Simulation summary

Formula	Space group	System	expt.	Theory	Remark	Result
Ge7S2Se2Te3	Cm, #8	neutral Ge self-interstitial, 56-atom cell, from the pure elements	-	r²SCAN	doubtful: it includes the strain energy of another functional's geometry	ΔE_f 2.36 eV
HfZrS2Te2	-	neutral Te vacancy in a sheet, 36-atom cell	-	r²SCAN	-	distance between the outermost atomic planes 3.968 Å; avg. 1NN radial relaxation around the defect (+ outward, − inward) 0.392 Å; maximum displacement of a host atom from its unrelaxed position 0.402 Å
TaMoRuCoRh4	Amm2, #38	-	-	HSE06	-	density of electronic states g(E) within roughly 0.4 eV on either side of the Fermi level 0.462 states/eV per atom; excess enthalpy over a mechanical mixture of Amm2 TaMoRuCo5 and Amm2 TaMoRuRh5 18.34 meV/atom
ecandrewsite (ZnTiO3)	-	Ni incorporated on the Zn sublattice, 25% Ni	-	PBEsol+SOC	-	total magnetic moment per cell 1.996 μB; largest local magnetic moment (spin contribution) 1.515 μB; maximum absolute m_orb over all atomic sites 0.149 μB
SrScPt2Zn(100) surface	I-4m2, #119	10.4 Å film	-	PBEsol	-	density of electronic states g(E) within roughly 0.2 eV on either side of the Fermi level 0.445 states/eV per atom
spinel Ni2GeO4	-	Rh incorporated on the Ni sublattice, 1 in 8	-	AM05	-	total magnetic moment per cell 13 μB; largest local magnetic moment (spin contribution) 1.512 μB
VMo4GeSi2(101) surface	I4/mcm, #140	8.6 Å film	-	HSEsol	-	workfunction 4.35 eV
Ca5TaN4F2	Amm2	neutral N vacancy (4-fold site), 36-atom cell, from the pure elements	-	r²SCAN	doubtful: a missing or small moment may come from starting with too little spin, or none	ΔE_f 3.33 eV
Mg3Y3IrPt2	P31m, #157	-	-	LDA	-	density of electronic states g(E) within roughly 0.4 eV on either side of the Fermi level 0.664 states/eV per atom
In3Ga2Al3P8	Pm, #6	neutral P self-interstitial, 32-atom cell	-	r²SCAN	doubtful	calculated widest gap in the density of states around E_F 0.352 eV
Ca2Pt4ZnSn3	P-4m2, #115	-	-	AM05	-	density of electronic states g(E) within roughly 0.4 eV on either side of the Fermi level 0.516 states/eV per atom
Pd6In3Sn5	Cm, #8	-	-	PBEsol	-	ΔE_f -0.46 eV per atom
Zr4ZnInC2	P-6m2, #187	Au incorporated on the Zn sublattice, 1 in 4	-	SevenNet-l3i5 (machine-learned potential)	-	substitutional energy -0.59 eV
ordered Ga0.25Al0.75P	Pmm2, #25	neutral Al-on-Ga antisite, under -0.75% of biaxial strain in the (100) plane ({110} on the underlying cubic axes), 32-atom cell	-	evGW0@r2SCAN	-	calculated widest gap in the density of states around E_F 2.255 eV; calculated energy separation between the highest filled and lowest empty states 2.255 eV
MgYNiCu(110) surface	F-43m, #216	9.2 Å film	-	HISS+SOC	doubtful: the k-mesh, or the interpolation on it, may be too coarse	density of electronic states g(E) within roughly 0.2 eV on either side of the Fermi level 0.542 states/eV per atom
Hf2ZrTiN4	P4/mmm, #123	-	-	PBEsol	-	density of electronic states g(E) within roughly 0.4 eV on either side of the Fermi level 0.369 states/eV per atom
YbPd2Si2	I4/mmm, #139	neutral Yb vacancy, 25-atom cell, from the pure elements	-	PBEsol	-	ΔE_f 3.90 eV
LaCuIn2	Cmcm, #63	-	-	PET-OMat-S (machine-learned potential)	-	cell volume per atom 23.8 Å³ per atom
Zr2Ti3Ge4	P21/c	(010) surface, 10.3 Å film	-	r²SCAN	-	workfunction 3.31 eV
Cd4SiSe6	Cc, #9	In incorporated on the Si sublattice, 1 in 4	undoped Cd4SiSe6 (Cc): band gap 1.74 eV (single crystal, direct, photocurrent quantum yield spectra)	r2SCAN+D4	-	calculated widest gap in the density of states around E_F 0.873 eV; calculated energy separation between the highest filled and lowest empty states 0.000 eV
IrSn4	P4/nbm, #125	-	IrSn4 (I41/acd): band gap 0 eV (a metal, no gap)	HSEsol	-	calculated bandgap energy 0.00 eV
MgZn3O4	Pmc21	-	MgZn3O4 (alloy, P63mc): band gap 3.83 eV (film, optical absorption)	HSE06	-	calculated widest gap in the density of states around E_F 3.029 eV; calculated energy separation between the highest filled and lowest empty states 3.029 eV
La2NiRuO6	P21/c	(010) surface, 5.6 Å film	-	HSE06	doubtful: the run may have ended in a false, metastable or unconverged electronic or spin state	VBM depth below vacuum 5.39 eV
MgZrRhIn	F-43m, #216	-	-	PET-MAD-S 1.6 (machine-learned potential)	-	B_0 116 GPa
rocksalt PbPo(001) surface	-	9.9 Å film	-	HSE06	-	VBM depth below vacuum 4.69 eV
PuBr3	Cmcm, #63	-	-	rVV10	-	total magnetic moment per atom 1.25 μB per atom
Au3In2Sb	C2/m, #12	neutral H at an interstitial site, 36-atom cell, from the pure elements	-	HSE06	doubtful: it includes the strain energy of another functional's geometry	ΔE_f 0.89 eV
Ag7Al(100) surface	I4/mmm, #139	10.1 Å film	-	HSE06	-	workfunction 4.17 eV
Y2HfP3	I4/mmm	-	-	MS-PBEl	-	density of electronic states g(E) within roughly 0.4 eV on either side of the Fermi level 0.256 states/eV per atom
ordered Ge0.3Si0.7	I-4m2, #119	-	Ge0.3Si0.7 (alloy, amorphous): optical gap 1.55 eV (film, hydrogenated (a-Si1-xGex:H), glow discharge)	HSEsol	-	calculated widest gap in the density of states around E_F 0.893 eV; calculated energy separation between the highest filled and lowest empty states 0.893 eV
CaFeNiAs2(100) surface	I-4m2, #119	4.0 Å film	-	PBEsol	not the ground state; doubtful: this method may have relaxed the cell to another structure than the given one	surface formation energy 1.09 J/m2
HfPd3Te7Se	P3m1, #156	Ni incorporated on the Pd sublattice (site 3 of 3), 1 in 9	-	BEEF-vdW	-	density of electronic states g(E) within roughly 0.4 eV on either side of the Fermi level 0.455 states/eV per atom